Calculations on CoNiAgIr [Pmm2] with PET-OMat-S (machine-learned potential) yield a lowest ω_opt(Γ) (< 0 if imaginary) of 89.43 cm^-1. Calculations on TiAl2Si [No. 139] (on the lattice of ZrAl2Si) with SevenNet-l3i5 (machine-learned potential) (remark: without LO-TO splitting) yield a maximum zone-center phonon frequency (no LO-TO splitting) of 288 cm^-1. With B3LYP+SOC, we obtain for Ba3Al2MoO9 [P-3m1] (at 2 GPa) (remark: without LO-TO splitting) a maximum zone-center phonon frequency (no LO-TO splitting) of 750 cm^-1. Calculations on MgOsO4 [P2/c] with r²SCAN yield a ρ of 7.114 g cm⁻³, an average nearest-neighbor distance ⟨dNN⟩ of 1.899 Å, an a-axis lattice constant of 4.553 Å, a unit cell dimension b of 5.593 Å, a c of 5.110 Å and a lattice parameter β (conventional cell) of 92.46 °. Calculations on Mg5SeS2Te2 [Imm2] with r²SCAN yield a static relative permittivity of 7.0. Calculations on NaScSeTe [No. 24] with PBEsol yield a formation energy of -1.14 eV per atom. With optB86b-vdW, we obtain for L21 MnCo2Sb a cell volume per atom of 13.3 Å^3/atom. With PBEsol, we obtain for PdPtNi2GeSi [No. 99] (-0.8% uniaxial strain along [110]) a cell volume per atom of 12.8 Å^3/atom. As measured, Ag2GeS3 (Cmc21) has a band gap of 1.98 eV (optical absorption edge). With TPSSh, we obtain for Ag2GeS3 [No. 36] a computed electronic band gap of 1.29 eV. With r2SCAN+SOC, we obtain for Ti8ZnCd [Cmmm] a cell volume per atom of 17.2 Å^3/atom. With PBEsol, we obtain for V3Cu [No. 65] a cell volume per atom of 12.5 Å^3/atom. With r2SCAN+D4+SOC, we obtain for In3AlBi4 [P-4m2] a formation energy of -0.01 eV per atom. Calculations on BaCu2As2 [P4/mmm] (on the lattice of BaPd2As2) with r²SCAN (remark: without LO-TO splitting) yield a maximum zone-center phonon frequency (no LO-TO splitting) of 175 cm^-1. With PET-MAD-S 1.6 (machine-learned potential), we obtain for potassium lanthanum tetrafluoride [No. 123] a formation energy of -4.04 eV per atom. With vdW-DF3-opt2, we obtain for ScHfAu2 [No. 225] a cell volume per atom of 19.1 Å^3/atom. With PBEsol, we obtain for Al2B4As3PSb2 [No. 8] an incompressibility of 99 GPa. Calculations on YSI [Pmmn] with r2SCAN+D3(BJ) yield a formation energy of -2.27 eV per atom. With HSE06, we obtain for MgGa2GeN4 [No. 121] (-1% uniaxial strain along [001]) a cell volume per atom of 11.5 Å^3/atom. With PET-MAD-S 1.6 (machine-learned potential), we obtain for LaSF [P4/nmm] a formation energy of -3.50 eV per atom. With optB86b-vdW, we obtain for TiHf4AlC2 [No. 187] (remark: doubtful: it includes the strain energy of another functional's geometry) a formation energy of -0.61 eV per atom. Calculations on Ca2Zn4S5Se [No. 156] with HISS yield a computed electronic band gap of 2.78 eV. Calculations on Ti2CuAl3 [No. 166] (+0.75% biaxial strain in the (11-20) plane) with MACE-MPA-0 (machine-learned potential) yield a strain energy of 1.356 meV per atom and a mean biaxial stress (tension positive) of 1.856 GPa. With HSE06, we obtain for Zr8CuRuRh2 [No. 139] a formation energy of -0.50 eV per atom. With r2SCAN+rVV10, we obtain for NiSn2 [Fm-3m] a cell volume per atom of 19.8 Å^3/atom.